At the PET-OMAD-S (machine-learned potential) level, ScGaAl2N4 (space group Cmmm) (uniaxially strained by -0.75% along [100]) shows a volume of 9.3 Å³/atom. At the AM05 level, GaAl4As5 (space group Cm) shows a hole mass (harmonic mean over directions) of 0.209 m_e. According to HSE06, LuAgOS (space group Cmme) (same cell size and shape as LuAuOS) has a computed smallest direct gap of 2.212 eV. According to r²SCAN, Ba2CaSnTe4 (space group P2/m) (remark: doubtful) has a mean electron effective mass of 0.41 m_e. According to HSE06, tungsten (W) (space group P6/mmm) has a lowest optical phonon at the zone centre (negative if imaginary) of -271.8 cm⁻¹. According to vdW-DF-cx, In2AsPSe8 (space group P1) has a formation energy of -0.18 eV/atom. At the PET-OMat-S (machine-learned potential) level, Ge5SSe2Te2 (space group R3m) (under biaxial strain of -1% in the (0001) plane) shows an energy relative to the unstrained cell of 0.980 meV/atom and a mean in-plane stress, positive in tension of -0.626 GPa. At the HSE06+D3 level, BiSBr (space group P3m1) shows a lattice constant a of 4.060 Å, a lattice constant c of 6.421 Å, a density of 5.815 g/cm³ and a mean distance to the nearest neighbour of 2.823 Å. Measurements on BiSBr (Pnma) find a density of 6.83 g/cm³ (298 K, X-ray). At the HSE06 level, chalcopyrite magnesium silicon nitride (space group I-42d) (uniaxially strained by +3% along [110]) shows a computed smallest direct gap of 4.975 eV. Experiment gives MgSiN2 (Pna21) a smallest direct gap of 6.35 eV (film, optical transmittance). At the PBEsol level, Zr4NiCo (space group I422) shows a formation energy of -0.32 eV/atom. According to GW (G₀W₀@PBE), Mg4SeTe3 (space group I-42m) (under biaxial strain of +0.8% in the (001) plane) has a computed smallest direct gap of 3.471 eV. According to PBEsol, CrAgSe4 (space group P2/m) has a net magnetic moment of 0.00 μB/atom. According to PBEsol+DMFT, Hf5TiSn2 (space group I4/mmm) has a largest lasting moment of a d shell in the paramagnet of 0.415 μB, a largest instantaneous moment of a d shell of 1.669 μB and a mass enhancement of the quasiparticles of 1.111. At the rSCAN level, AlB2-type HfB2 (space group P6/mmm) shows a volume of 9.9 Å³/atom. Experimentally, it has a volume of 9.90 Å³/atom (diffraction). At the SevenNet-l3i5 (machine-learned potential) level, Sr2GeO4 (space group Ama2) (-3% biaxial strain in the (010) plane) shows an energy relative to the unstrained cell of 8.365 meV/atom and a mean in-plane stress, positive in tension of -2.752 GPa. At the MACE-MPA-0 (machine-learned potential) level, CaGa2P2O7 (space group R32) (same cell size and shape as CaGa2As2O7) shows a lowest optical phonon at the zone centre (negative if imaginary) of -36.50 cm⁻¹. At the PBEsol level, Sr3TiAl2O9 (space group P-3m1) (remark: without LO-TO splitting) shows a highest zone-center phonon frequency of 752 cm-1. According to r²SCAN, Mg2ZnO3 (space group Immm) has a computed smallest direct gap of 2.305 eV. According to HSE06+D3(BJ), BiSb3Te6 (space group Cm) has a formation energy of -0.15 eV/atom. At the r²SCAN level, Nb11Os (space group Immm) shows a density of states within about 0.4 eV of the Fermi level of 1.078 states/eV per atom. At the WC level, RbAu3Te2 (space group P-3m1) (remark: doubtful: it relaxed to a cell whose proportions differ from the given one's by over 8%) shows a volume of 30.0 Å³/atom. At the r²SCAN level, Ti2VNi (space group P4/mmm) shows a density of states within about 0.2 eV of the Fermi level of 1.082 states/eV per atom, a mean Fermi velocity of 3.176 10⁵ m/s, a Drude plasma energy (mean over directions) of 5.069 eV, a Drude plasma energy (in the basal plane) of 5.578 eV, a Drude plasma energy (along c) of 3.855 eV and a resistivity times mean free path, ρλ (mean over directions) of 7.115 10⁻¹⁶ Ω m². At the PBEsol level, Rb3Na3As2 (space group R-3m) shows a volume of 36.5 Å³/atom. At the r²SCAN level, Ag2TlBiCl6 (space group R3) (under biaxial strain of +3% in the (0001) plane) shows an energy relative to the unstrained cell of 4.239 meV/atom and a mean in-plane stress, positive in tension of 0.815 GPa. According to PBEsol, Cu2GeSe3 (space group Cc) has a lowest optical phonon at the zone centre (negative if imaginary) of 48.57 cm⁻¹. At the vdW-DF-cx level, TiNbAu (space group P-3m1) shows a volume of 16.7 Å³/atom. At the r²SCAN level, B2PSb (space group R3m) shows a lattice constant a of 3.469 Å, a lattice constant c of 17.08 Å, a density of 4.880 g/cm³, a mean distance to the nearest neighbour of 2.033 Å, a shortest distance from P to its first shell of neighbours of 1.929 Å and a longest distance from P to its first shell of neighbours of 2.093 Å. According to mBJ, Cd2Mg2S3Se (space group Pmm2) has a mean electron effective mass of 0.28 m_e. According to vdW-DF3-opt2, ZrRhPtIn (space group I-4m2) has a density of states within about 0.2 eV of the Fermi level of 0.493 states/eV per atom and a mean Fermi velocity of 2.171 10⁵ m/s. At the SevenNet-0 (machine-learned potential) level, Pb2Cd2S3Te (space group Pm) shows a formation energy of -0.49 eV/atom. According to r²SCAN, MoRu3 (space group Pm-3m) has a density of states within about 0.4 eV of the Fermi level of 0.895 states/eV per atom and a highest zone-centre vibration of the computed cell of 227.2 cm⁻¹. At the HSE12 level, B11 TiAu (space group P4/nmm) shows a computed band gap of 0.00 eV.